{"compound": "monoclinic ordered CdS0.5Se0.25Te0.25", "space_group": "Cm", "method": "DFT (r2SCAN)", "remark": "without LO-TO splitting", "maximum zone-center phonon frequency (no LO-TO splitting) [cm^-1]": 265}
{"compound": "monoclinic CSi5", "space_group": "C2/m", "method": "DFT (r2SCAN)", "remark": "without LO-TO splitting", "maximum zone-center phonon frequency (no LO-TO splitting) [cm^-1]": 748}
{"compound": "trigonal Zr2SnS5Se", "space_group": "P3m1", "system": "at 1 GPa", "method": "HSE06+D3(BJ)", "remark": "without LO-TO splitting", "maximum zone-center phonon frequency (no LO-TO splitting) [cm^-1]": 376}
{"compound": "trigonal LaSc2Al3N6", "space_group": "P3m1", "method": "PET-OMAD-S (machine-learned potential)", "remark": "without LO-TO splitting", "maximum zone-center phonon frequency (no LO-TO splitting) [cm^-1]": 695}
{"compound": "rhombohedral Sc2SiS", "space_group": "R-3m", "method": "PET-OMAD-S (machine-learned potential)", "remark": "without LO-TO splitting", "maximum zone-center phonon frequency (no LO-TO splitting) [cm^-1]": 381}
{"compound": "CaZn3Ga", "space_group": "I4mm", "method": "PET-OMat-S (machine-learned potential)", "remark": "without LO-TO splitting", "maximum zone-center phonon frequency (no LO-TO splitting) [cm^-1]": 201}
{"compound": "orthorhombic ordered Li0.5Na0.5NbO3", "space_group": "Pmm2", "method": "DFT (r2SCAN)", "remark": "without LO-TO splitting", "maximum zone-center phonon frequency (no LO-TO splitting) [cm^-1]": 862}
{"compound": "tetragonal Rh3CuNi4", "space_group": "P4/mmm", "system": "on the lattice of Rh3CuAl4", "method": "MACE-MPA-0 (machine-learned potential)", "remark": "without LO-TO splitting", "maximum zone-center phonon frequency (no LO-TO splitting) [cm^-1]": 180}
{"compound": "GdScO2", "space_group": "R-3m", "system": "at 4 GPa", "method": "MACE-MPA-0 (machine-learned potential)", "remark": "without LO-TO splitting", "maximum zone-center phonon frequency (no LO-TO splitting) [cm^-1]": 582}
{"compound": "tetragonal Mo2Ni", "space_group": "I4/mcm", "method": "vdW-DF", "remark": "without LO-TO splitting", "maximum zone-center phonon frequency (no LO-TO splitting) [cm^-1]": 312}
{"compound": "trigonal Al2GaN2As", "space_group": "P3m1", "method": "hybrid DFT (HSE06)", "remark": "without LO-TO splitting", "maximum zone-center phonon frequency (no LO-TO splitting) [cm^-1]": 666}
{"compound": "rhombohedral InFBrI", "space_group": "R3m", "method": "rVV10", "remark": "without LO-TO splitting", "maximum zone-center phonon frequency (no LO-TO splitting) [cm^-1]": 249}
{"compound": "orthorhombic BeZn2Se3", "space_group": "Imm2", "method": "BLYP+U", "remark": "without LO-TO splitting", "maximum zone-center phonon frequency (no LO-TO splitting) [cm^-1]": 443, "experiment": "BeZn2Se3 (alloy, F-43m): highest zone-centre phonon 466 cm⁻¹ (Raman backscattering)"}
{"compound": "TiTe2", "space_group": "P63mc", "method": "r2SCAN+rVV10", "remark": "without LO-TO splitting", "maximum zone-center phonon frequency (no LO-TO splitting) [cm^-1]": 279}
{"compound": "rhombohedral PdAuCu2", "space_group": "R3m", "method": "EAM (force field)", "remark": "without LO-TO splitting", "maximum zone-center phonon frequency (no LO-TO splitting) [cm^-1]": 228}
{"compound": "rhombohedral Ba3LaY3O9", "space_group": "R3", "method": "DFT (PBEsol)", "remark": "without LO-TO splitting", "maximum zone-center phonon frequency (no LO-TO splitting) [cm^-1]": 634}